Calculated properties

| Compound | Symmetry | Case | Functional | Remark | Result | experiment |
|---|---|---|---|---|---|---|
| HgSnAs2 | Pmm2, #25 | - | HSE06 | doubtful: it includes the strain energy of another functional's geometry | energy relative to the I-42d order 22.94 meV/atom | - |
| MnCo3Fe2Ni2 | P-4m2, #115 | - | PBEsol | not the ground state; doubtful | lattice constant c 7.027 Å | - |
| TiCuAl2 | P4/mmm, #123 | - | M06-SX | - | density of states within about 0.2 eV of the Fermi level 0.261 states/eV per atom; mean Fermi velocity 7.422 10⁵ m/s | - |
| K2NbVS4 | P-6m2, #187 | - | SevenNet-0 (machine-learned potential) | without LO-TO splitting | highest zone-center phonon frequency 381 cm⁻¹ | - |
| AgGaP2Se6 | P-31c, #163 | - | GW (G0W0@HSE06) | - | calculated band gap 1.81 eV | AgGaP2Se6 (β, trigonal): band gap 1.91 eV |
| C6H6O7 | P2_12_12_1, #19 | pressurized to 1.5 GPa | DD-r2SCANH | - | calculated band gap 8.80 eV | - |
| baddeleyite-type scandium oxide fluoride | - | +2% (001) biaxial strain | PET-OMat-S+D3(BJ) (machine-learned potential) | - | volume 11.9 Å³ per atom | unstrained ScOF (P21/c): volume 11.46 Å³/atom (diffraction) |
| In2Sn5 | R-3m, #166 | - | WC | doubtful: it includes the strain energy of another functional's geometry | formation energy 0.00 eV per atom | - |